DFT results

At the r2SCAN level, the V-Ru-Ni compound V<sub>5</sub>Ru<sub>4</sub>Ni [P4/mmm, tetragonal] shows a mean atomic volume of 13.1 Å³ per atom. At the PET-OMat-S (machine-learned potential) level, Ti<sub>2</sub>Rh<sub>8</sub>Zn<sub>3</sub>InGa<sub>2</sub> [I4/mmm, tetragonal] shows a mean atomic volume of 14.4 Å³ per atom. According to PET-OMAD-S+D3(BJ) (machine-learned potential), tetraphosphorus nonasulfide (P<sub>4</sub>S<sub>9</sub>) [P2<sub>1</sub>/c, monoclinic] (-1% axial strain in the [100] direction) has a mean atomic volume of 21.9 Å³ per atom. Experiment gives unstrained P4S9 (P21/c) a volume of 25.03 Å³/atom (diffraction). At the r2SCAN level, SnGe<sub>11</sub>Si<sub>2</sub> [R3m, rhombohedral] shows a mean atomic volume of 23.2 Å³ per atom.